Calculated properties

mBEEF gives the (100) surface of CoPTe (Pca21) (8.7 Å film) a VBM depth below vacuum of 5.01 eV.

r2SCAN+D4 predicts that a (10-10)-oriented wurtzite boron monophosphide surface (P63mc) (8.3 Å thick film) has a VBM depth below vacuum of 5.30 eV.

HSE06+D3(BJ) predicts that a sheet of Te2Se (P63mc) (2 layers) (remark: doubtful) has a VBM depth below vacuum of 5.96 eV.

rVV10 gives a 2D slab of tellurium(VI) oxide (C2/m) (2-layer-thick film) a VBM depth below vacuum of 9.22 eV.

HSE06 hybrid DFT predicts that a thin film exposing the (010) face of Sr2FeTaO6 (around 11 angstroms thick, outermost oxygen swapped out for sulfur) (remark: doubtful: the result may owe much to the strain of another method's geometry) has a VBM depth below vacuum of 6.94 eV.

vdW-DF3-opt2 gives a 2D slab of B2S2O9 a VBM depth below vacuum of 9.69 eV.

HSE12 gives a (010)-oriented Zn3Se2Te surface (Cc) (18.4 Å thick film) a VBM depth below vacuum of 6.22 eV.

r2SCAN+SOC predicts that a (010)-oriented GaAl2P2Sb surface (Cm) (6.0 Å thick film) has a VBM depth below vacuum of 5.53 eV.

DFT (PBEsol) gives a (11-20)-oriented Ca2AuO2Br surface (R-3m) (9.4 Å thick film) a VBM depth below vacuum of 4.20 eV.

AM05 predicts that a (11-20)-oriented Mg2Pb3S3Se2 surface (R3m) (4.0 Å thick film) has a VBM depth below vacuum of 5.09 eV.

DFT (PBEsol) gives a (11-20)-oriented MgLa2SnO6 surface (R-3) (8.5 Å thick film) a VBM depth below vacuum of 6.00 eV.

PBEsol+D3(BJ) gives the (010) surface of BeZn3SeTe3 (Cm) (4.1 Å film) a VBM depth below vacuum of 5.78 eV.

HSE03 predicts that a 2D slab of HfPt2S3Se3 (Cm) (3-layer-thick film) (remark: doubtful) has a VBM depth below vacuum of 5.94 eV.

DFT (PBEsol) predicts that a thin film exposing the (010) face of Ag2AlF5 (≈14-Å-thick layer with the outermost F substituted by H, indices in the ordered crystal's lattice basis) has a VBM depth below vacuum of 5.82 eV.

HISS gives a (11-20)-oriented KMnSbI6 surface (P312) (15.1 Å thick film) a VBM depth below vacuum of 7.00 eV.

DFT (PBEsol) predicts that a (100)-oriented Ga5PAs4 surface (Imm2) (4.0 Å thick film) has a VBM depth below vacuum of 5.28 eV.

HISS gives a (010)-oriented Rb3LuF6 surface (C2/m) (9.9 Å thick film) a VBM depth below vacuum of 9.53 eV.

HSE06 hybrid DFT gives a 2D slab of tin(II) chloride (C2/m) (2-layer-thick film) (remark: doubtful: the cells may differ in a second way, such as a distortion that only some of them made, so their differences needn't come from the stated change) a VBM depth below vacuum of 6.86 eV. Measurements on SnCl2 (Pnma) find an ionisation energy of 6.6 eV (film, UPS).

r2SCAN+D3(BJ)-ATM predicts that the (010) surface of MgCd2STe2 (Cm) (6.6 Å film) has a VBM depth below vacuum of 5.86 eV.

DFT-LDA gives a (010)-oriented InGa3AlP5 surface (Cm) (7.8 Å thick film) a VBM depth below vacuum of 5.57 eV.

r2SCAN meta-GGA gives a (100)-oriented bismuth orthovanadate surface (C2) (12.6 Å thick film) a VBM depth below vacuum of 8.01 eV.

mBEEF predicts that a 2D slab of ZrTiSe4 (C2/m) (1 ML) has a VBM depth below vacuum of 5.86 eV.

PBEsol+D3(BJ) gives a (10-11)-oriented CaZn2Bi2 surface (P-3m1) (10.4 Å thick film) a VBM depth below vacuum of 3.96 eV.

DFT (PBEsol) gives a (100)-oriented SrAu2SiSe4 surface (I222) (16.4 Å thick film) a VBM depth below vacuum of 4.90 eV.